Compound	Space group	experiment	Theory	Result
bcc Fe	-	C12 = 135 GPa (single crystal, 293 K), C44 = 112 GPa (bcc, single crystal, 298 K), ordered moment = 2.2 μB (for Fe, polarized neutron diffraction), Poisson's ratio = 0.28 (α, bcc), longitudinal speed of sound = 5.95 km/s (polycrystal, 295 K), transverse speed of sound = 3.325 km/s (298 K)	DFT-LDA	elastic constant C12 190.0 GPa; elastic constant C44 133.2 GPa; largest spin moment on one atom 2.173 μB; Poisson's ratio (Hill average) 0.306; longitudinal speed of sound in a polycrystal 6.639 km/s; transverse speed of sound in a polycrystal 3.508 km/s
Co	Fm-3m	C12 = 160 GPa (298 K), C44 = 92 GPa (298 K); Co (cubic close-packed (fcc), nanocrystalline, Fm-3m): ordered moment = 1.8 μB (film, 21.6 nm, for Co, 300 K, SQUID magnetometry)	revPBE	elastic constant C12 170.9 GPa; elastic constant C44 135.3 GPa; largest spin moment on one atom 1.696 μB
Ni	Fm-3m	C12 = 153 GPa (298 K), C44 = 124.7 GPa (fcc), ordered moment = 0.6 μB (fcc, for Ni, 0 K, neutron diffraction), Poisson's ratio = 0.31 (polycrystal, 295 K), longitudinal speed of sound = 5.8 km/s (isotropic material), transverse speed of sound = 2960 m/s (from measured elastic properties)	GGA-PBE	elastic constant C12 157.4 GPa; elastic constant C44 129.1 GPa; largest spin moment on one atom 0.657 μB; Poisson's ratio (Hill average) 0.295; longitudinal speed of sound in a polycrystal 5.971 km/s; transverse speed of sound in a polycrystal 3.220 km/s